{"compound": "MoY6O12", "space_group": "R-3, #148", "system": "+3% shear strain between [11-20] and [1-100]", "method": "r²SCAN", "energy relative to the unstrained cell [meV/atom]": 2.313, "shear stress [GPa]": 1.836}
{"compound": "Al2In3P3Sb2", "space_group": "R3m, #160", "method": "r²SCAN", "lattice constant a [Å]": 4.239, "lattice constant c [Å]": 52.25, "density [g/cm³]": 4.502, "mean distance to the nearest neighbour [Å]": 2.539, "shortest distance from Sb to its first shell of neighbours [Å]": 2.628, "longest distance from Sb to its first shell of neighbours [Å]": 2.814}
{"compound": "PdRhTa2", "space_group": "P4/mmm, #123", "method": "PET-OMat-S (machine-learned potential)", "formation energy [eV per atom]": -0.39}
{"compound": "Rh5Ta", "space_group": "P-62m, #189", "method": "r2SCAN+SOC", "formation energy [eV per atom]": -0.37}
{"compound": "CuZrMg", "space_group": "P4/nmm, #129", "method": "EAM (force field)", "remark": "doubtful: it relaxed to a cell whose proportions differ from the given one's by over 8%", "lowest optical phonon at the zone centre (negative if imaginary) [cm⁻¹]": 95.45}
{"compound": "2H-ZnSe", "method": "r²SCAN", "lattice constant a [Å]": 3.999, "lattice constant c [Å]": 6.571, "density [g/cm³]": 5.267, "mean distance to the nearest neighbour [Å]": 2.453, "shortest distance from Zn to its first shell of neighbours [Å]": 2.453, "longest distance from Zn to its first shell of neighbours [Å]": 2.458, "experimental value": "a = 3.98, c = 6.53 Å (wurtzite), density = 5.26 g/cm³ (wurtzite, 300 K)"}
{"compound": "LiCa4B3N6", "space_group": "Im-3m", "method": "r²SCAN", "density [g/cm³]": 2.649, "mean distance to the nearest neighbour [Å]": 1.741, "lattice constant a [Å]": 7.085, "mean distance from the Ca site to its 6 nearest neighbours [Å]": 2.543, "experimental value": "density = 2.626 g/cm³ (cubic, X-ray density), a = 7.105 Å (cubic)"}
{"compound": "L12 AgPt3", "method": "HISS", "remark": "without LO-TO splitting", "highest zone-center phonon [cm⁻¹]": 209}
{"compound": "GaIrNb", "space_group": "P-62m, #189", "method": "MS2", "volume [Å³ per atom]": 15.2}
{"compound": "HgZn3SeTe3", "space_group": "Pmm2", "system": "+2.25% shear strain between [100] and [010]", "method": "HSE06", "computed band gap [eV]": 1.19}
{"compound": "AgNaF2", "space_group": "P21/m, #11", "system": "-1% uniaxial strain along [100]", "method": "HSE06", "computed smallest direct gap [eV]": 3.196}
{"compound": "AlInAg2S2Se2", "space_group": "C2, #5", "method": "PBEsol", "hole mass (harmonic mean over directions) [m_e]": 0.388, "shear modulus (Hill average) [GPa]": 16.31, "Young's modulus (Hill average) [GPa]": 44.97, "Poisson's ratio (Hill average)": 0.379, "longitudinal speed of sound in a polycrystal [km/s]": 4.066}
{"compound": "Se5S3", "space_group": "P1", "system": "at 8 GPa", "method": "M05-2X", "computed band gap [eV]": 3.89}
{"compound": "kesterite SnZnAgCuS4", "method": "WC", "computed band gap [eV]": 0.19, "experimental value": "SnZnAgCuS4 (I-4): band gap = 1.57 eV (film, reflectance)"}
{"compound": "Au3YGe", "space_group": "P4mm, #99", "method": "AM05", "density of states within about 0.2 eV of the Fermi level [states/eV per atom]": 0.435}
{"compound": "Zr2Ag3", "space_group": "P4/nmm", "system": "+2% biaxial strain in the (100) plane, other dimensions held", "method": "r2SCAN+SOC", "computed band gap [eV]": 0.00}
{"compound": "CaLa2Cu", "space_group": "R-3m", "method": "HSE06", "remark": "without LO-TO splitting", "highest zone-center phonon [cm⁻¹]": 130}
{"compound": "Mg2ZnO3", "space_group": "Immm", "system": "at 4 GPa", "method": "HSE06", "computed band gap [eV]": 4.89}
{"compound": "CoSc4", "space_group": "I4/m, #87", "system": "-0.5% biaxial strain in the (100) plane", "method": "MACE-MPA-0 (machine-learned potential)", "energy relative to the unstrained cell [meV/atom]": 0.202, "mean in-plane stress, positive in tension [GPa]": -0.312}
{"compound": "Fr2ZnF4", "space_group": "I4/mmm", "method": "HSE06", "volume [Å³ per atom]": 20.5}
{"compound": "ZrPt", "space_group": "Pmma", "system": "on the lattice of TiPt", "method": "PBEsol", "lowest optical phonon at the zone centre (negative if imaginary) [cm⁻¹]": 74.33}
{"compound": "PdKCsGe2", "space_group": "P-6m2, #187", "system": "-1% biaxial strain in the (10-10) plane", "method": "HSE06", "remark": "without LO-TO splitting", "highest zone-center phonon [cm⁻¹]": 414}
{"compound": "Bi3Sb3WO12", "space_group": "R3, #146", "method": "MS0", "hole mass (harmonic mean over directions) [m_e]": 1.158, "energy of mixing from Bi6WO12 and Sb6WO12 in the R-3 structure [meV/atom]": 10.52}
{"compound": "AlAg2Zn2", "space_group": "I4/mmm, #139", "method": "r2SCAN+SOC", "density of states within about 0.2 eV of the Fermi level [states/eV per atom]": 0.270}